Simulation summary

[HSEsol] tetragonal TaCu₃Zn₂ in P4/mmm: calculated band-gap energy = 0.00 eV
[GW (G0W0@r2SCAN)] monoclinic Si₄Se₅SO₂ in C2: calculated band-gap energy = 4.23 eV
[PBEsol+DMFT] rhombohedral NiPt in R-3m, (10-10) in-plane biaxial strain of +2.25%: calculated band-gap energy = 0.00 eV; vs lab value: unstrained Pt0.5Ni0.5 (alloy, disordered fcc, Fm-3m): band gap 0 eV (a metal, no gap)
[RS-DDH] trigonal Na₂SnF₆ in P-31m: calculated band-gap energy = 11.20 eV
[CAM-B3LYP] trigonal Cd₅S₄Te in P3m1: calculated band-gap energy = 3.23 eV; vs lab value: CdS0.8Te0.2 (alloy): optical gap 2.0 eV (film, direct allowed transition, Tauc plot)
[DFT-LDA] cubic Ca₃GaN in Pm-3m: calculated band-gap energy = 0.00 eV
[DFT-LDA] orthorhombic ZrTiPbO₂ in Cmcm: calculated band-gap energy = 0.00 eV
[HSE12+SOC] orthorhombic Ti₂Nb₂CN₃ in Imm2: calculated band-gap energy = 0.00 eV
[r2SCAN+D3(BJ)] monoclinic HgBeZn₂S₂Se₂ in P2: calculated band-gap energy = 1.59 eV
[HSE] rhombohedral Ba₂BiTaO₆ in R-3, (10-10) in-plane biaxial strain of +2% (remark: doubtful: the cells may differ in a second way, such as a distortion that only some of them made, so their differences needn't come from the stated change): calculated band-gap energy = 3.48 eV; vs lab value: Ba2BiTaO6 (R-3): band gap 3.2 eV (film, 40 nm, optical absorption)
[SOGGA] Na4HClBr2 in P2/m: calculated band-gap energy = 3.71 eV
[HSE] Li2SrGeS4 in I-42m: calculated band-gap energy = 3.14 eV; vs lab value: band gap 3.75 eV (tetragonal)
[HSE] rhombohedral Ca₂Rh₃Sb in R-3m, constrained to the Ca₂Rh₃As lattice: calculated band-gap energy = 0.00 eV
[HSE] tetragonal Ti₂Nb in I4/mmm: calculated band-gap energy = 0.00 eV; vs lab value: Ti2Nb (phase not stated): band gap 0 eV (a metal, no gap)
[HSE] monoclinic HfTaSi₂CGe₃ in Cm: calculated band-gap energy = 0.00 eV
[rMS-RPBEl] cubic ZrTa₂ in Fd-3m: calculated band-gap energy = 0.00 eV
[HSE] Zn4HgS5 in R3m: calculated band-gap energy = 1.95 eV
[HSE] tetragonal TiPd in P4/mmm: calculated band-gap energy = 0.00 eV
[r2SCAN+rVV10] trigonal Y₂N in P-3m1: calculated band-gap energy = 0.00 eV
[GGA-PBEsol] BaMg2As2O8 in R-3: calculated band-gap energy = 3.66 eV
[GW (G0W0@HSE06)] ScGaN2 in R-3m, +1.6% uniaxial strain along [11-20]: calculated band-gap energy = 2.82 eV
[HSE03] Y4Ti4Pb3Ge in I4mm: calculated band-gap energy = 0.00 eV
[HISS] rhombohedral SrPtAl₂ in R-3m: calculated band-gap energy = 0.00 eV
[DD-PBE0] orthorhombic Y₃TaO₇ in Cmcm: calculated band-gap energy = 5.79 eV
[WC] cubic BaCaAuBi in F-43m: calculated band-gap energy = 0.37 eV
[GGA-PBEsol] TlSrBr3 in R3c: calculated band-gap energy = 3.92 eV
[LC-ωPBE] InAlPAs in R3m: calculated band-gap energy = 6.36 eV
[GGA-PBEsol] tetragonal Bi₃O₄I in P4/mmm: calculated band-gap energy = 1.09 eV
[r²SCAN] monoclinic Ti₂MoAl₃ in P2/m: calculated band-gap energy = 0.00 eV
[SCAN] MgInP in P3m1: calculated band-gap energy = 0.00 eV
[HSE03] tetragonal Ba₂MgAl₇ in P-4m2: calculated band-gap energy = 0.00 eV
[HSE] tetragonal Ir₂PtNi in I-4m2, (001) in-plane biaxial strain of +1.5%: calculated band-gap energy = 0.00 eV